First-principles data

compound & space group & system & theory & remark & result & expt. \\
\hline
B$_3$Al$_5$N$_8$ & Cm, no. 8 & - & DFT-PBE & doubtful: it includes the strain energy of another functional's geometry & energy of formation -1.2 eV per atom & - \\
B$_4$As$_3$Sb & Cm, no. 8 & (001)-plane biaxial strain: -1% & HSE06@PBE & - & theoretical smallest direct gap 1.952 eV & - \\
GaIn$_2$S$_3$ & Immm, no. 71 & - & DFT (r2SCAN) & - & volume 21 Å³ per atom & - \\
CoCdF$_4$ & Cmmm, no. 65 & FM state & rSCAN & doubtful: it includes the strain energy of another functional's geometry & energy of formation -2.3 eV per atom & - \\
LuLaMgS$_4$ & I4mm, no. 107 & - & r2SCAN+rVV10 & - & theoretical smallest direct gap 2.470 eV & - \\
AlFeLa$_2$O$_6$ & P4/mmm, no. 123 & at 12 GPa & DFT-PBE & - & change in volume -5.460 % & - \\
AlY$_3$O$_6$ & R3, no. 146 & - & BLYP & - & theoretical band gap 4.9 eV & - \\
V2O3 & Ia-3 & - & HSEsol & - & net moment 0.8 μB per atom & - \\
ordered AlP$_{0.5}$As$_{0.5}$ & R3m, no. 160 & - & MACE-MPA-0+D3(BJ) (machine-learned potential) & - & volume 21 Å³ per atom & - \\
Ag3Bi & Pm-3m & - & PET-OMAD-S (machine-learned potential) & without LO-TO splitting & top optical phonon 126 cm⁻¹ & - \\
Ga$_2$Se$_2$Te & - & 2D sheet & DFT-PBE & - & mean distance to the nearest neighbour 2.646 Å; height between the outermost atoms 6.403 Å; lattice constant a 3.793 Å; mean distance from the Ga site to its 6 nearest neighbours 2.719 Å & - \\
CrAgS$_2$ & R3m, no. 160 & +1.5% uniaxial deformation along [1-100] & SevenNet-0 (machine-learned potential) & - & energy relative to the unstrained cell 0.805 meV/atom; uniaxial stress, positive in tension 0.933 GPa & - \\
NiPt$_8$Fe$_7$ & Cmmm, no. 65 & at 4 GPa & PET-OMat-S (machine-learned potential) & - & volume 13 Å³ per atom & - \\
KO3Cl phase II & R3m & - & DFT-PBEsol & without LO-TO splitting & top optical phonon 898 cm⁻¹ & KO3Cl (P21/m): highest zone-centre phonon = 982 cm⁻¹ (Raman) \\
ThAs & Pm-3m, no. 221 & - & DFT-PBEsol & - & volume 23 Å³ per atom & ThAs (Fm-3m): volume = 26.62 Å³/atom (diffraction) \\
CuGaSeTe & I212121 & - & DFT (LDA) & - & longest distance from Se to its first shell of neighbours 2.449 Å & - \\
TaLi$_5$O$_5$ & C2/m, no. 12 & -0.8% uniaxial deformation along [100] & rSCAN & - & theoretical smallest direct gap 4.377 eV & - \\
TiZr$_2$Pb$_3$O$_9$ & Pm, no. 6 & - & SevenNet-0+D3(BJ) (machine-learned potential) & - & energy of formation -2.5 eV per atom & - \\
Ga$_2$InAs$_3$ & I-4m2, no. 119 & under biaxial strain of +2.4% in the (001) plane, other dimensions fixed & DFT-PBE & - & energy relative to the unstrained cell 10.52 meV/atom; mean in-plane stress, positive in tension 2.720 GPa & - \\
cubic BaSnO3 & Pm-3m & +1% uniaxial strain along [111] & PBE0@PBE & - & theoretical smallest direct gap 3.631 eV & unstrained BaSnO3 (cubic perovskite, Pm-3m): smallest direct gap = 3.5 eV (approximate) \\
Sr2ZrTiO6 & I4/m & -0.75% biaxial strain in the (100) plane & PET-MAD-S 1.6 (machine-learned potential) & - & volume 13 Å³ per atom & - \\
BiAuCl$_4$ & Cmmm, no. 65 & - & DFT (LDA) & doubtful: it includes the strain energy of another functional's geometry & energy of formation -0.8 eV per atom & - \\
ordered AlAs$_{0.25}$Sb$_{0.75}$ & P-4m2, no. 115 & - & revPBE & - & theoretical smallest direct gap 0.943 eV & - \\
ordered Ge$_{0.5}$Sn$_{0.5}$O$_2$ & P2$_1$/c, no. 14 & (001)-plane biaxial strain: -0.8% & HSE06@PBE & - & theoretical band gap 2.6 eV & - \\
CuGaS$_2$ & P3m1, no. 156 & - & PET-OMAD-S (machine-learned potential) & - & energy of formation -0.4 eV per atom & - \\
B2 PdAl & Pm-3m & - & MEAM (force field) & - & volume 13 Å³ per atom & - \\
HgClI & P-4m2, no. 115 & - & PET-OMat-S+D3(BJ) (machine-learned potential) & without LO-TO splitting & top optical phonon 208 cm⁻¹ & - \\
ordered Ba$_{0.5}$Sr$_{0.5}$FCl & Imma, no. 74 & - & DFT (r2SCAN) & - & mean electron mass 0.56 electron masses & - \\
LiNbO3-type ZnGeO$_3$ & - & (10-10)-plane biaxial strain: -2% & GLLB-SC & - & hole mass (harmonic mean over directions) 3.610 m_e & - \\
GeScSbS$_4$ & I-4m2, no. 119 & - & DFT-PBE & - & volume 22 Å³ per atom & - \\
ordered PdSe$_{0.75}$S$_{1.25}$ & R3, no. 146 & under biaxial strain of +3% in the (10-10) plane, other dimensions fixed & PET-OMat-S (machine-learned potential) & - & energy relative to the unstrained cell 17.83 meV/atom; mean in-plane stress, positive in tension 4.763 GPa & - \\
WTaSe$_4$ & - & 2D sheet & DFT-PBEsol & - & density of states within about 0.2 eV of the Fermi level 0.547 states/eV per atom & - \\